## pyrargyrite Ag₃SbS₃, -1.6% isotropic strain within the (0001) plane
PET-OMAD-S+D3(BJ) (machine-learned potential) results
volume per atom: 19.7 Å³ per atom
experiment: unstrained Ag3SbS3 (R3c): volume 21.94 Å³/atom (diffraction)